Task: estimate the DFT (LDA) result for RhAgF6 [R-3].
Answer: DOS near E<sub>F</sub> (about ±0.4 eV) 0.726 states/eV per atom, spin polarization near the Fermi level -31.62 % and max. atomic spin moment m<sub>s</sub> 0.881 Bohr magnetons

Q: What does vdW-DF-cx give for B27 TiSi?
A: The DOS near E<sub>F</sub> (about ±0.4 eV) is 0.415 states/eV per atom.

Task: estimate the PET-OMat-S (machine-learned potential) result for VSn<sub>2</sub> [P6<sub>4</sub>22, #181].
Answer: average volume per atom 19.8 Å³ per atom
Measurements on VSn2 (Fddd) find a volume of 20.24 Å³/atom (diffraction).

Task: estimate the DFT-r2SCAN result for a neutral Cr antisite on the Ti site (CrTi) in Hf<sub>2</sub>TiCrN<sub>4</sub> [I-4m2, #119] (32 atoms/cell) (remark: doubtful).
Answer: average outward relaxation of the first-neighbor shell around the defect -0.035 Å and maximum host-atom displacement Δr<sub>max</sub> 0.043 Å